DFT results

Task: estimate the r2SCAN+SOC result for Y4InS3 (I4/mmm).
Answer: volume 23.5 Å³ per atom

Task: estimate the r2SCAN+D3(BJ) result for C2N2O3 (Pnma).
Answer: volume 13.8 Å³ per atom

Task: estimate the r2SCAN-L result for Sc3AlO (Pm-3m) (+3% isotropic strain within the (111) plane).
Answer: volume 17.4 Å³ per atom

Q: What does r2SCAN give for Pt3Ni3GeSi2 (I-4m2) (pressure: 8 GPa)?
A: The volume is 13.8 Å³ per atom.

Q: What does r2SCAN give for rock-salt CdS (Fm-3m)?
A: The volume is 20.3 Å³ per atom.
In experiments on CdS (F-43m), the volume is 24.81 Å³/atom (diffraction).

Q: What does SevenNet-0+D3(BJ) (machine-learned potential) give for C10H10Br6IN2P (C2/m) (remark: doubtful: it relaxed to a cell whose proportions differ from the given one's by over 8%)?
A: The volume is 15.4 Å³ per atom.

Q: What does WC give for Sr2HfTiO6 (P4/mmm) (pressure: 7.5 GPa)?
A: The volume is 12.4 Å³ per atom.

Q: What does SevenNet-0+D3(BJ) (machine-learned potential) give for InAl2Sb3 (Imm2)?
A: The volume is 31.0 Å³ per atom.

Task: estimate the PBEsol result for Ca3Ta2O3S4 (P63).
Answer: volume 18.1 Å³ per atom

Task: estimate the r2SCAN result for Ca2Ir3As4 (P4mm).
Answer: volume 19.1 Å³ per atom

Q: What does r2SCAN give for Sc6AsN5 (P31m)?
A: The volume is 15.8 Å³ per atom.

Q: What does rVV10 give for C6N12O16 (P21/c)?
A: The volume is 11.6 Å³ per atom.
Measurements on it find a volume of 12.14 Å³/atom (298 K, diffraction).